DFT results

PBEsol predicts that SiO2 (P6222) (remark: doubtful) has a hole eff. mass (directional harmonic avg.) of 2.839 mₑ.
revPBE+D3 gives Ga7P5As2 (R3m) a theoretical band gap of 1.23 eV.
r²SCAN gives ordered InGa0.5Al0.5O3 (Cm, no. 8) an E_form of -2.13 eV atom⁻¹.
SCAN predicts that Sn3HfO8 (P-42m, no. 111) (at 6 GPa) has a mean atomic volume of 10.8 Å³ per atom.
r²SCAN predicts that W2CrBa4O12 (R-3m, no. 166) has a net magnetization of 0.10 μB per atom.
CHGNet 0.3.0 (machine-learned potential) gives ordered Cd0.5Zn0.5O (Cm, no. 8) (biaxial ε∥ = -1.5%, (001) plane) a mean atomic volume of 14.4 Å³ per atom.
r²SCAN predicts that TiHfBiNaO6 (F-43m, no. 216) has an E_form of -2.68 eV atom⁻¹.
CHGNet 0.3.0 (machine-learned potential) gives Ta2GeTe (Imm2, no. 44) (biaxial ε∥ = +1.5%, (010) plane) (remark: doubtful: it relaxed to a cell whose proportions differ from the given one's by over 8%) an E(ε) − E(0) of 3.391 meV atom⁻¹ and a mean in-plane stress σ∥ (positive = tensile) of 1.578 GPa.
PET-OMat-S (machine-learned potential) gives CuK4As2 (R-3m, no. 166) a C44 of 5.35 GPa, a Poisson's ratio (Voigt–Reuss–Hill average) of 0.288, a longitudinal wave velocity of the polycrystalline aggregate of 3.257 km/s, a transverse sound velocity vt of the polycrystalline aggregate of 1.776 km/s and a Debye temperature from elastic wave velocities of 178.1 K.
Experimentally, Cu3AsS4 (Pmn21) has a smallest direct gap of 1.44 eV (optical and photocurrent spectra). HSE06 predicts that Cu3AsS4 (P-43m, no. 215) (remark: doubtful: the step to a band edge, which was taken from another method's bands, may not hold here) has a theoretical lowest direct bandgap of 1.294 eV.
PET-MAD-S 1.6+D3(BJ) (machine-learned potential) gives GeC7 (P-43m, no. 215) (biaxial ε∥ = -1%, (001) plane) an E(ε) − E(0) of 3.738 meV atom⁻¹ and a mean in-plane stress σ∥ (positive = tensile) of -8.521 GPa.
PW91 predicts that AlNbO4 (aluminum niobate) (P21/c, no. 14) (at 3 GPa) has a hole eff. mass (directional harmonic avg.) of 1.577 mₑ.
PBEsol gives MnMg3O4 (C2/m, no. 12) (+1.5% [001] uniaxial strain) a net magnetization of 0.00 μB per atom.
AM05 predicts that Al2PBi (R3m, no. 160) has a near-Fermi-level density of states (DOS, window half-width ≈ 0.2 eV) of 0.050 states/eV per atom.
In the lab, Nb (Im-3m) shows a volume of 18.07 Å³/atom (diffraction). r²SCAN predicts that hcp niobium (P63/mmc, no. 194) has a mean atomic volume of 18.6 Å³ per atom.
PET-MAD-S 1.6+D3(BJ) (machine-learned potential) gives ordered In0.25Ga0.75S (P3m1, no. 156) a C44 of 11.03 GPa.